Simulation summary

Si2GeO6 (C222) by DFT-r2SCAN -> a 5.119 Å, b lattice parameter 9.024 Å, lattice constant c 5.658 Å, theoretical density 2.856 g cm⁻³, average nearest-neighbor distance ⟨dNN⟩ 1.623 Å
Ni2Au intermetallic (P-3m1), on the lattice of Rh2Au by rSCAN (remark: doubtful) -> magnetization M 0.49 Bohr magnetons per atom
C26H12Br4FeO2S12 (C2/c), -1% biaxial strain in the (001) plane by DFT-r2SCAN -> calculated electronic band gap 0.00 eV
CuSiNS (R3m) by DFT-PBEsol -> density of states within about 0.2 eV of the Fermi energy 0.150 states/eV per atom
Ti3Cu2In3 intermetallic (P-62m) by SevenNet-0 (machine-learned potential) -> incompressibility 95 GPa
InAl3SbAs3 (Pmm2) by DFT-r2SCAN -> theoretical density 4.367 g cm⁻³, average nearest-neighbor distance ⟨dNN⟩ 2.523 Å, a 4.177 Å, b lattice parameter 4.178 Å, lattice constant c 11.82 Å, mean Sb-site bond distance (CN = 4) 2.634 Å
ordered Sn0.4Si0.2Ge0.4 (R3m) by SevenNet-0 (machine-learned potential) -> cell volume per atom 27.7 A^3/atom
La2CoIn8 (P4/mmm) by DFT-HSE06 -> ΔEf -0.38 eV atom⁻¹
magnesium molybdenum nitride Mg3MoN3 (Cmcm) by WC -> calculated electronic band gap 0.00 eV
powellite (calcium molybdate), at 2 GPa by HSE06+BSE -> ground-state direct-exciton binding energy 1.372 eV, energy of the lowest optically active exciton 3.975 eV, 589 nm refractive index with excitonic contributions included 2.092; vs measured: CaMoO4 (powellite, tetragonal, I41/a) at ambient pressure: refractive index 1.974 (at 589 nm)
lanthanum cobalt platinum carbide La2CoPtC (P4/mmm) by optB88-vdW -> ΔEf -0.65 eV atom⁻¹
bismuth niobate (C2/c), +1.5% biaxial strain in the (010) plane by DFT-HSE06 -> cell volume per atom 13.3 A^3/atom; vs measured: unstrained BiNbO4 (P-1): volume 13.55 Å³/atom (diffraction)
LaIr2Ga2 intermetallic (P4/nmm) by r2SCAN+rVV10 -> density of states within about 0.2 eV of the Fermi energy 0.423 states/eV per atom
nickel sulfide Ni4S (I-42m), on the lattice of Pd4S by AM05 -> density of states within about 0.4 eV of the Fermi energy 1.556 states/eV per atom, spin polarisation near the Fermi level -47.25 %, maximum site-projected spin moment 0.414 μ_B
barium iron tantalate (P4/mmm), -1.6% biaxial strain in the (001) plane by DFT-PBEsol (remark: not the ground state) -> cell volume per atom 12.9 A^3/atom
ordered Sn0.5Ge0.5S0.5Se1.5 (P21/m), +4.5% biaxial strain in the (100) plane by MACE-MPA-0+D3(BJ) (machine-learned potential) -> strain-induced change in total energy 31.54 meV atom⁻¹, ⟨σ∥⟩ (tension positive) 4.324 GPa